Calculated properties

HSE06 predicts that Al3CuTi [P3m1] has a lowest q = 0 optical phonon frequency ν_opt (minus sign if imaginary) of 133.1 cm-1.

PBEsol predicts that chalcostibite CuSbS2 [Pnma] (+3% uniaxial strain along [100]) has a lowest q = 0 optical phonon frequency ν_opt (minus sign if imaginary) of 33.23 cm-1, a mean phonon thermal conductivity κ_ph at a temperature of 300 K of 2.947 W m-1 K-1 and an orientation-averaged phonon thermal conductivity at 300 K for isotopically pure material of 2.958 W m-1 K-1. As measured, unstrained CuSbS2 (Pnma) has a thermal conductivity of 1.5 W/(m K) (300 K).

SevenNet-0 (machine-learned potential) gives SrMg3SnN4 [Cm] (+1.5% biaxial strain in the (001) plane) a lowest q = 0 optical phonon frequency ν_opt (minus sign if imaginary) of 56.09 cm-1.

MACE-MPA-0 (machine-learned potential) gives GeRu2SiY [I4mm] a lowest q = 0 optical phonon frequency ν_opt (minus sign if imaginary) of 100.5 cm-1.

PBEsol gives CHf3Si [Cmcm] a lowest q = 0 optical phonon frequency ν_opt (minus sign if imaginary) of 94.28 cm-1.

LDA predicts that HfS [I4_1md] has a lowest q = 0 optical phonon frequency ν_opt (minus sign if imaginary) of 129.7 cm-1.

r2SCAN gives CoFe2Mn2Ni [P4mm] (same cell size and shape as Fe2CoPt2Ni) a lowest q = 0 optical phonon frequency ν_opt (minus sign if imaginary) of 109.3 cm-1.

optB88-vdW gives NbP2Ti [P-3m1] a lowest q = 0 optical phonon frequency ν_opt (minus sign if imaginary) of 199.8 cm-1.

PBEsol gives Co2Ge2Si [P-3m1] a lowest q = 0 optical phonon frequency ν_opt (minus sign if imaginary) of 148.3 cm-1, a phonon-limited basal-plane resistivity at 300 K of 44.32 μΩ·cm, a ρ_ph(300 K) along c of 46.72 μΩ·cm, an electron-phonon mass enhancement parameter λ of 0.379 and a 300 K electron mean free path of 4.963 nm.

rVV10 gives GeSb2Sc2Te7 [P-3m1] a lowest q = 0 optical phonon frequency ν_opt (minus sign if imaginary) of 14.68 cm-1.

r2SCAN+D3(BJ) gives AgAuCl4 [C2/c] a lowest q = 0 optical phonon frequency ν_opt (minus sign if imaginary) of 25.78 cm-1.

HSE06 predicts that ScPdAg4 [F-43m] has a lowest q = 0 optical phonon frequency ν_opt (minus sign if imaginary) of -25.85 cm-1.

PBEsol gives AlMg2NbO6 [I4/m] a lowest q = 0 optical phonon frequency ν_opt (minus sign if imaginary) of -251.3 cm-1, an average ε_∞ of 4.616, a polarization-averaged long-wavelength refractive index of 2.149 and a birefringence Δn (n_e − n_o) of -0.007.

PBEsol predicts that dolomite-type C2CdMgO6 [R-3] has a lowest q = 0 optical phonon frequency ν_opt (minus sign if imaginary) of 131.0 cm-1, an average ε_∞ of 3.150, a polarization-averaged long-wavelength refractive index of 1.775 and a birefringence Δn (n_e − n_o) of -0.231.

HSEsol predicts that PTe [I4/mmm] has a lowest q = 0 optical phonon frequency ν_opt (minus sign if imaginary) of -119.2 cm-1.

r2SCAN predicts that Y2ScInN4 [P4/mmm] (+1.5% biaxial strain in the (001) plane) has a lowest q = 0 optical phonon frequency ν_opt (minus sign if imaginary) of -190.1 cm-1.

LDA gives NiPdTe4 [P2/m] a lowest q = 0 optical phonon frequency ν_opt (minus sign if imaginary) of 84.95 cm-1.

r2SCAN predicts that HgPb2Se6Sn3 [C2/m] (-3% uniaxial deformation along [010], cell otherwise fixed) has a lowest q = 0 optical phonon frequency ν_opt (minus sign if imaginary) of -37.83 cm-1.

r2SCAN+D3(BJ) predicts that Na2ZrO3 [C2/c] has a lowest q = 0 optical phonon frequency ν_opt (minus sign if imaginary) of 122.2 cm-1, an average ε_∞ of 2.903 and a polarization-averaged long-wavelength refractive index of 1.704. In the lab, it shows a refractive index of 1.72 (at 589 nm, least principal value).

r2SCAN predicts that BeHg4Se5 [I-4] (-1% (001) biaxial strain) has a lowest q = 0 optical phonon frequency ν_opt (minus sign if imaginary) of 23.19 cm-1.

r2SCAN predicts that BaBrLuO6 [P312] has a lowest q = 0 optical phonon frequency ν_opt (minus sign if imaginary) of 37.61 cm-1, an average ε_∞ of 3.561 and a polarization-averaged long-wavelength refractive index of 1.887.

PBEsol predicts that C4MoNbTi2 [P4mm] has a lowest q = 0 optical phonon frequency ν_opt (minus sign if imaginary) of 149.4 cm-1.

r2SCAN gives CsAgC2 [P4/mmm] a lowest q = 0 optical phonon frequency ν_opt (minus sign if imaginary) of 29.95 cm-1, an average ε_∞ of 3.092, a polarization-averaged long-wavelength refractive index of 1.758 and a birefringence Δn (n_e − n_o) of 0.400.

PET-MAD-S 1.6 (machine-learned potential) predicts that CGeSn6 [P3m1] (-1.2% (0001) biaxial strain) has a lowest q = 0 optical phonon frequency ν_opt (minus sign if imaginary) of 25.31 cm-1.

r2SCAN gives YHfTaO6 [P42nm] a lowest q = 0 optical phonon frequency ν_opt (minus sign if imaginary) of 69.10 cm-1, an average ε_∞ of 4.421, a polarization-averaged long-wavelength refractive index of 2.103 and a birefringence Δn (n_e − n_o) of 0.090.

PBEsol predicts that CuHgLiS4Sn [I-4] has a lowest q = 0 optical phonon frequency ν_opt (minus sign if imaginary) of 47.97 cm-1.

PBEsol gives AgAl4CoNi2 [P4/mmm] a lowest q = 0 optical phonon frequency ν_opt (minus sign if imaginary) of 117.0 cm-1, a phonon-limited basal-plane resistivity at 300 K of 11.11 μΩ·cm, a ρ_ph(300 K) along c of 12.38 μΩ·cm, an electron-phonon mass enhancement parameter λ of 0.385 and a 300 K electron mean free path of 10.89 nm.

r2SCAN predicts that CsKLi2Te4Zr [P2] has a lowest q = 0 optical phonon frequency ν_opt (minus sign if imaginary) of 25.22 cm-1, an average ε_∞ of 4.410 and a polarization-averaged long-wavelength refractive index of 2.100.

HSE06+D3 predicts that Cl2PtS2 [C2/m] (+2.4% uniaxial deformation along [010], cell otherwise fixed) has a lowest q = 0 optical phonon frequency ν_opt (minus sign if imaginary) of 97.80 cm-1.

PBEsol predicts that NbO10Sb2Ta [Amm2] has a lowest q = 0 optical phonon frequency ν_opt (minus sign if imaginary) of 64.41 cm-1, an average ε_∞ of 3.763 and a polarization-averaged long-wavelength refractive index of 1.940.

r2SCAN predicts that Ag2B [Pnnm] (remark: doubtful: it relaxed to a cell whose proportions differ from the given one's by over 8%) has a lowest q = 0 optical phonon frequency ν_opt (minus sign if imaginary) of -72.53 cm-1.

PBEsol gives Al5PtTaTi [P4/mmm] a lowest q = 0 optical phonon frequency ν_opt (minus sign if imaginary) of 70.48 cm-1, a phonon-limited basal-plane resistivity at 300 K of 78.03 μΩ·cm, a ρ_ph(300 K) along c of 120.3 μΩ·cm, an electron-phonon mass enhancement parameter λ of 0.902 and a 300 K electron mean free path of 2.651 nm.